Calculated properties

Calculations on WMoC₂ (P-3m1) with DFT-PBE yield a lattice constant a of 2.917 Å, a lattice parameter c of 5.727 Å, a ρ_calc of 11.95 g/cm^3, an average nearest-neighbor distance of 2.209 Å and a shortest interatomic distance d_min of 2.208 Å.
With DFT-PBE, we obtain for HfZrCN (P4/mmm) a lattice constant a of 3.270 Å, a lattice parameter c of 4.618 Å, a ρ_calc of 9.944 g/cm^3, an average nearest-neighbor distance of 2.309 Å and a shortest interatomic distance d_min of 2.309 Å.
With DFT-PBEsol, we obtain for Ga₃As₂Sb (P3m1) a lattice constant a of 4.115 Å, a lattice parameter c of 10.08 Å, a ρ_calc of 5.401 g/cm^3, an average nearest-neighbor distance of 2.479 Å and a shortest interatomic distance d_min of 2.444 Å.
Calculations on Ag incorporated on the Pb sublattice (Ag_{Pb}) in La₄Pb₃ (I-43d) (1 in 12) with DFT-r2SCAN yield a lattice constant a of 9.893 Å, an average nearest-neighbor distance at the 8-coordinate dopant site of 3.430 Å and a volume change per atom of -0.931 %.
Calculations on Co2HfSi2 (I4/mmm) with DFT-PBEsol yield a lattice constant a of 3.689 Å and a lattice parameter c of 9.524 Å.
With DFT (LDA), we obtain for C11b MoSi₂ a lattice constant a of 3.176 Å, a lattice parameter c of 7.782 Å, a ρ_calc of 6.436 g/cm^3, an average nearest-neighbor distance of 2.572 Å and a shortest interatomic distance d_min of 2.566 Å. Experiment gives it a = 3.2, c = 7.86 Å (C11b) and a density of 6.3 g/cm³ (theoretical (full) density).
Calculations on Ga substituting for Hg in Cd3Hg3S3Te2Se (P31m) (1 in 9) with DFT-PBE yield a lattice constant a of 7.646 Å, a lattice parameter c of 7.143 Å, an average nearest-neighbor distance at the 4-coordinate dopant site of 2.536 Å and a volume change per atom of -0.466 %.
With DFT-PBE, we obtain for TiMo₂CrB₄ (Amm2) a lattice constant a of 6.081 Å, a lattice constant b of 3.119 Å and a lattice parameter c of 8.332 Å.
Calculations on La3Co4Sn13 (Pm-3n) with DFT-PBEsol yield a lattice constant a of 9.548 Å. In the lab, La3Co4Sn13 (Pm-3n) shows a = 9.637 Å (295 K, powder X-ray diffraction).
Calculations on Al substituting for Si in orthorhombic PtSi (Pnma) (25% Al) with DFT-PBEsol yield a lattice constant a of 5.538 Å, a lattice constant b of 3.610 Å, a lattice parameter c of 5.990 Å, an average nearest-neighbor distance at the 8-coordinate dopant site of 2.618 Å and a volume change per atom of 0.514 %.
Calculations on GaAl5P3Sb3 (P1) with DFT (LDA) yield a lattice constant a of 4.085 Å, a lattice constant b of 7.102 Å and a lattice parameter c of 10.78 Å.
With rev-vdW-DF2, we obtain for CrGaS₂Br₂ (Pmm2) a lattice constant a of 3.551 Å, a lattice constant b of 4.819 Å and a lattice parameter c of 7.965 Å.